* CdBe₄S₅ [R3m]: PW91 average electron effective mass 0.61 m0
* SnGe₃Te₄ [R-3m], +1.6% biaxial strain in the (10-10) plane: PBE E(ε) − E(0) 4.240 meV/atom, mean in-plane stress (negative in compression) 1.429 GPa
* BaSrIrO₄ [I4mm]: MACE-MPA-0 (machine-learned potential) V/N 15.1 Å^3/atom
* Pb3TiZr2O9 [Cmmm], at 12 GPa: r²SCAN+rVV10 V/N 12.8 Å^3/atom
* MnFeSSe, two-dimensional structure, +2.4% uniaxial strain in its plane, at right angles to a shortest lattice vector, other dimensions held: LDA (remark: doubtful) calculated electronic band gap 0.00 eV
* zinc telluride (ZnTe) [F-43m], +1% biaxial strain in the (110) plane: PBEsol calculated direct band gap 1.107 eV; vs lab value: unstrained ZnTe (F-43m): band gap = 2.26 eV
* Pb₃MgO₄ [P4/mmm]: r2SCAN (remark: without LO-TO splitting) highest optical phonon frequency at Γ 642 cm⁻¹
* Al₄PN₃ [P-43m]: MACE-MPA-0 (machine-learned potential) G_VRH 70.91 GPa, aggregate Young's modulus Y (VRH) 184.2 GPa, elastic tensor component C11 207.6 GPa, elastic tensor component C12 125.2 GPa, elastic tensor component C44 102.0 GPa, isotropic Poisson ratio (VRH) 0.299
* Sr₂TiVO₆ [P4/mmm], +0.75% shear strain between [100] and [001]: PBEsol N(E) within ~0.2 eV of EF 0.257 states/eV per atom, electron spin polarization in an energy window around EF 34.98 %, highest spin moment of any atom 0.500 Bohr magnetons, E(ε) − E(0) 0.233 meV/atom, shear component of the stress tensor 0.866 GPa
* h-YFO [P6₃/mmc], +4.5% biaxial strain in the (0001) plane: PBEsol (remark: not the ground state) V/N 12.6 Å^3/atom; vs lab value: unstrained YFeO3 (Pnma): volume = 11.19 Å³/atom (diffraction)
* HgBrI [P-4m2]: PBE+D3(BJ) hole effective mass (harmonic mean over directions) 0.512 m0
* B2AlP2As [P3m1]: PET-MAD-S 1.6 (machine-learned potential) V/N 15.1 Å^3/atom
* CdZn₃SSe₃ [R3m]: Stillinger-Weber (force field) elastic tensor component C44 31.49 GPa, isotropic Poisson ratio (VRH) 0.297, aggregate compressional wave velocity VP 4.821 km s⁻¹, shear sound speed (polycrystalline) 2.589 km s⁻¹, θD from elastic constants 301.6 K
* TiMo5N6 [C2/m]: PBE N(E) within ~0.4 eV of EF 0.417 states/eV per atom
* Pt₂NiAg₂Cu₇ [Pmm2], +1% biaxial strain in the (001) plane: LDA N(E) within ~0.4 eV of EF 0.459 states/eV per atom, E(ε) − E(0) 1.140 meV/atom, mean in-plane stress (negative in compression) 1.487 GPa
* RbMnSb [P4/nmm], +3% biaxial strain in the (001) plane: PBE0 calculated direct band gap 2.442 eV, highest spin moment of any atom 4.339 Bohr magnetons; vs lab value: unstrained RbMnSb (P4/nmm): ordered moment = 4.22 μB (powder, for Mn, 9.9 K, neutron diffraction)
* CoMo [Pm-3m]: AM05 V/N 13.0 Å^3/atom
* CaC2-type barium dioxide, -2% biaxial strain in the (110) plane: PBE lowest q = 0 optical phonon frequency ν_opt (minus sign if imaginary) 98.26 cm⁻¹, mean clamped-ion dielectric constant 3.572, directionally averaged long-wavelength refractive index 1.890; vs lab value: unstrained BaO2 (I4/mmm): refractive index = 1.85 (at 589 nm, greatest principal value)
* rock-salt titanium(III) nitride, +2% uniaxial strain along [001]: PW91 V/N 9.7 Å^3/atom; vs lab value: unstrained TiN (Fm-3m): volume = 9.49 Å³/atom (diffraction)
* PbCdSe2 [P3m1]: LDA calculated electronic band gap 0.75 eV
* Mo3ReS4Se4 [P3m1], -1.5% biaxial strain in the (0001) plane: PBE+D3(BJ) N(E) within ~0.4 eV of EF 0.248 states/eV per atom, electron spin polarization in an energy window around EF 14.87 %, highest spin moment of any atom 0.312 Bohr magnetons, E(ε) − E(0) 5.853 meV/atom, mean in-plane stress (negative in compression) -3.076 GPa
* ZrCu [R-3m]: PBE theoretical density 6.973 g/cm³, mean nearest-neighbour distance 2.836 Å, a-axis lattice constant 3.116 Å, c-axis length 13.15 Å, average nearest-neighbor distance at the 12-coordinate Zr site 2.976 Å; vs lab value: ZrCu (amorphous): density = 7.3 g/cm³ (metallic glass)
* GeSi₃O₈ [C2], +2% biaxial strain in the (001) plane, other dimensions held: PBEsol hole effective mass (harmonic mean over directions) 2.345 m0, E(ε) − E(0) 1.376 meV/atom, mean in-plane stress (negative in compression) 0.992 GPa
* SrSnHf2O6 [P4/mmm]: PBEsol (remark: without LO-TO splitting) highest optical phonon frequency at Γ 793 cm⁻¹
* MgCdZn₄O₆ [P2/m], +1.6% biaxial strain in the (001) plane, other dimensions held: mBJ (remark: doubtful) hole effective mass (harmonic mean over directions) 0.904 m0
* Ga₄SbAs₃ [P-43m]: PET-OMat-S (machine-learned potential) ΔHf -0.26 eV/atom
* CdSnO3 [R32]: PBEsol calculated direct band gap 0.640 eV; vs lab value: CdSnO3 (Pnma): optical gap = 3.0 eV (at an unstated temperature)
* selenium disulphide (SeS₂) [C2], C2 order with 33% unlike pairs: HSEsol calculated electronic band gap 2.12 eV
* Al₄PAs₃ [R3m], on the lattice of Ga4PAs3: optB88-vdW average electron effective mass 0.32 m0
* NbWMo2 [Fm-3m]: PBE a-axis lattice constant 6.396 Å, theoretical density 11.90 g/cm³, mean nearest-neighbour distance 2.769 Å
* trigonal tellurium [P3₂21]: PBE+D3(BJ) (remark: doubtful) mean nearest-neighbour distance 2.915 Å, distance from tellurium to the closest atom in its first coordination shell 2.915 Å, first-shell Te bond distance (max.) 2.915 Å
* Ni₂Cu₂N [P4/mmm]: SevenNet-0 (machine-learned potential) elastic tensor component C44 37.12 GPa